DFT results

gallium(III) phosphide (GaP) (space group P3m1) / HSE06 hybrid DFT / theoretical largest eigenvalue gap in the neighborhood of the Fermi level: 2.190 eV / theoretical gap between the highest occupied and lowest unoccupied levels: 2.190 eV [experimental value: GaP (F-43m): band gap = 2.26 eV (approximate)]
Bi2O2Se (space group I4/mmm) / DFT (PBE) / unit-cell edge length a: 3.925 Å / lattice parameter c: 12.39 Å / ρ<sub>calc</sub>: 9.203 g cm⁻³ / mean nearest-neighbour (NN) spacing: 2.537 Å / separation of the closest pair of atoms: 2.341 Å [experimental value: a = 3.88, c = 12.16 Å (tetragonal layered)]
Al<sub>4</sub>P<sub>3</sub>N, two-dimensional crystal / DFT (PBEsol) / CBM depth below vacuum: 4.1 eV
NiCu<sub>2</sub>, (111) thin film, thickness ≈ 13 Å, V substituted for the outermost Cu / DFT (PBE) / magnetic moment per atom: 0.4 μ_B/atom
HfZr<sub>2</sub>TiS<sub>8</sub>, two-dimensional crystal / DFT (PBEsol) / ΔE<sub>mix</sub> vs. isostructural 2D Hf<sub>3</sub>TiS<sub>8</sub> and 2D Zr<sub>3</sub>TiS<sub>8</sub>: 0.099 meV per atom
MoGeSi (space group I4mm) / DFT (PBEsol) / bulk modulus K: 199 GPa
zincblende aluminum nitride(110) surface, 15.5 Å thick film / LAK / ionization potential: 5.8 eV [experimental value: AlN (P63mc): ionisation energy = 9.5 eV (air-exposed epitaxial film, unchanged after sputter and anneal, synchrotron ARUPS)]
smithsonite (zinc carbonate) (space group R-3c) / PBE+U / static dielectric constant ε<sub>0</sub>: 11 [experimental value: static permittivity = 9.58 (powder, coaxial line at 900 MHz)]
GaAl<sub>3</sub>P<sub>4</sub> (space group Pmn2<sub>1</sub>), Sn-for-Al substitution (Sn<sub>Al</sub>) (site 1 of 3), 16.7% Sn substitution / r2SCAN meta-GGA / unit-cell edge length a: 3.879 Å / b: 15.78 Å / lattice parameter c: 5.519 Å / mean distance between the dopant and its 4 nearest neighbours: 2.595 Å / volume change per atom: 3.339 %
Ge<sub>3</sub>Si<sub>5</sub> (space group Cm), neutral missing Ge atom (v<sub>Ge</sub>) (site 3 of 3), supercell of 32 atoms / DFT (PBE) / mean radial shift ⟨Δr⟩ of the defect's first neighbours (negative if inward): -0.272 Å / largest displacement magnitude among host-lattice atoms: 0.327 Å
TiMoSi2 (space group Pmn21) / r2SCAN meta-GGA / E<sub>form</sub>: -0.5 eV atom⁻¹
CuAl<sub>5</sub> (space group Cmmm) / DFT (PBEsol) / unit-cell edge length a: 3.945 Å / b: 11.76 Å / lattice parameter c: 3.939 Å / ρ<sub>calc</sub>: 3.608 g cm⁻³ / mean nearest-neighbour (NN) spacing: 2.740 Å / separation of the closest pair of atoms: 2.736 Å
SnPb<sub>2</sub>CGe<sub>2</sub> (space group P3m1), neutral antisite Ge on the Sn sublattice (Ge<sub>Sn</sub>), supercell of 24 atoms / PW91 / DOS near E<sub>F</sub> (about ±0.4 eV): 0.236 states/eV per atom
Na<sub>6</sub>ZnSn<sub>2</sub>(010) surface (space group C2/m), 10.9 Å thick film / DFT-LDA / DOS near E<sub>F</sub> (about ±0.2 eV): 0.179 states/eV per atom
Hf2W2N5 (space group C2/m), (010) surface, 4.3 Å film / DFT (PBEsol) / DOS near E<sub>F</sub> (about ±0.2 eV): 0.368 states/eV per atom
Mg<sub>6</sub>AgIn (space group P4/mmm), Mn-for-Mg substitution (Mn<sub>Mg</sub>) (next to 4 In and 8 Mg), site fraction 1/24 / r2SCAN meta-GGA / DOS near E<sub>F</sub> (about ±0.4 eV): 0.388 states/eV per atom / spin polarization P close to the Fermi level: -4.24 % / cell spin magnetic moment: 4.114 μ_B / highest spin moment of any atom: 4.205 μ_B
TaWS<sub>4</sub> (space group P-6m2) / rev-vdW-DF2 / bulk modulus K: 58 GPa
rocksalt tin(II) selenide(001) surface, 11.9 Å thick film / DFT (PBEsol) / mean nearest-neighbour (NN) spacing: 2.753 Å / z<sub>max</sub> − z<sub>min</sub> of the slab's atomic positions: 8.810 Å / separation of the closest pair of atoms: 2.745 Å
In<sub>2</sub>GaBAlSb<sub>5</sub> (space group C2) / DFT (PBEsol) / enthalpy of mixing ΔH<sub>mix</sub> from the C2221 end members In<sub>2</sub>Ga<sub>2</sub>AlSb<sub>5</sub> and In<sub>2</sub>B<sub>2</sub>AlSb<sub>5</sub>: -9.496 meV per atom
rock-salt NbC (space group Fm-3m), (001) surface, 6.7 Å film / DFT (PBE) / mean nearest-neighbour (NN) spacing: 2.170 Å / z<sub>max</sub> − z<sub>min</sub> of the slab's atomic positions: 4.622 Å / separation of the closest pair of atoms: 2.091 Å
MoFeP(100) surface (space group Pnma), 11.8 Å thick film / MACE-MPA-0 (machine-learned potential) / surface energy σ: 2.7 J/m²
Pb3HgSeTe3 (space group Amm2) / SevenNet-0 (machine-learned potential) / mean atomic volume: 34 Å^3/atom
Si2GeSn (space group P-4m2), Al substituting for Si, 1 in 16 / PET-OMAD-S (machine-learned potential) / energy of substitution: 0.1 eV
Rb<sub>3</sub>InS<sub>3</sub> (space group C2/m), neutral missing In atom (v<sub>In</sub>), supercell of 28 atoms / revPBE / cell spin magnetic moment: 1 μ_B / highest spin moment of any atom: 0.411 μ_B
Sr2MnO4 (space group I4/mmm) / r2SCAN meta-GGA / unit-cell edge length a: 3.787 Å / lattice parameter c: 12.52 Å [experimental value: a = 3.787, c = 12.496 Å (β, K2NiF4 type, data taken at 300 and 4.2 K, neutron powder diffraction)]
PbGe(110) surface (space group F-43m), 11.4 Å thick film / PBEsol+D3 (remark: doubtful: it includes the strain energy of another functional's geometry) / surface energy σ: 0.7 J/m²
InGaAsSb(11-20) surface (space group R3m), 4.3 Å thick film / DFT (PBEsol) / surface energy σ: 0.4 J/m²
zirconium cobalt hydride (ZrCoH<sub>3</sub>) (space group Cmcm), (100) surface plane, 5.3 Å thick film / DFT (PBE) / DOS near E<sub>F</sub> (about ±0.2 eV): 0.430 states/eV per atom / spin polarization P close to the Fermi level: 12.11 % / highest spin moment of any atom: 0.996 μ_B
TiGeCSi (space group P3m1), (11-20) surface, 7.3 Å film / DFT (PBE) (remark: doubtful: it includes the strain energy of another functional's geometry) / surface energy σ: 0.8 J/m²
InSb<sub>3</sub>Se<sub>2</sub>Te<sub>4</sub> (space group P1), S-for-Se substitution (S<sub>Se</sub>) (next to 1 In and 2 Sb), site fraction 1/6 / PET-OMat-S+D3(BJ) (machine-learned potential) / energy of substitution: 0.0 eV
SnGeO4 (space group I41/a), In substituting for Ge, 25% In / DFT (PBE) (remark: doubtful) / lattice parameter c: 10.90 Å
Cr2F3Cl3 (space group R3) / LDA+U (remark: doubtful) / hole eff. mass (directional harmonic avg.): 2.370 m_0